Calculated properties

Sc2YN3 (P-3m1, no. 164) (uniaxially strained by -1.6% along [1-100]) was studied in DFT-PBEsol, where its energy relative to the unstrained structure equals 3.442 meV per atom and its tension-positive uniaxial stress equals -5.692 GPa. SnHfO4 (P21/c, no. 14) was studied in DFT-PBEsol, where its formation energy equals -2.67 eV/atom. RbN2 (I4/mmm) was studied in DFT (r2SCAN), where its atomic volume equals 21.4 Å³/atom. Within PBE0@PBE, MoTe4Br (P-1, no. 2) (at 4 GPa) is found to have a calculated band-gap energy of 1.58 eV. Al3P2As (P3m1, no. 156) ((10-10)-plane biaxial strain: +2.25%) was studied in GFN1-xTB (tight binding), where its atomic volume equals 22.1 Å³/atom. Hf5SnN8 (R-3m, no. 166) ((0001)-plane biaxial strain: -3%) was studied in DFT-PBE (remark: doubtful), where its energy relative to the unstrained structure equals 31.03 meV per atom. Within DFT-PBEsol, SiZrN2 (P4/mmm) is found to have a calculated density of 5.499 g/cm^3, a mean nearest-neighbour distance of 2.223 Å, an a-axis length of 3.144 Å, a lattice parameter c of 4.500 Å and a mean distance between the silicon site and the 6 closest atoms of 2.232 Å. α-moly disilicide (I4/mmm, no. 139) (uniaxially strained by +2.4% along [001]) was studied in DFT-PBE (remark: without LO-TO splitting), where its top zone-centre optical mode equals 390 cm-1. In experiments on unstrained MoSi2 (I4/mmm), the highest zone-centre phonon is 440 cm⁻¹ (Raman scattering).